Simulation summary

Within r²SCAN, hexagonal KAgBa2Sb2 (P-6m2) is found to have a theoretical density of 5.084 g/cm^3, an avg. NN distance r_NN of 3.369 angstrom, a length of lattice vector a of 5.913 angstrom, a unit cell dimension c of 14.35 angstrom and an average Ag-site bond length (14 nearest neighbors) of 3.764 angstrom. orthorhombic AgAlSe2 (Fdd2) was studied in GGA-PBEsol (remark: doubtful: it relaxed to a cell whose proportions differ from the given one's by over 8%), where its V/N equals 24 A^3/atom. When AgAlSe2 (I-42d) is measured, the volume is 23.83 Å³/atom (diffraction). monoclinic TlNbOBr4 (C2) was studied in rev-vdW-DF2, where its V/N equals 27 A^3/atom. Within MACE-MPA-0 (machine-learned potential), LaYGeN2O2 (P3m1) is found to have a ΔE_f of -1.8 eV per atom.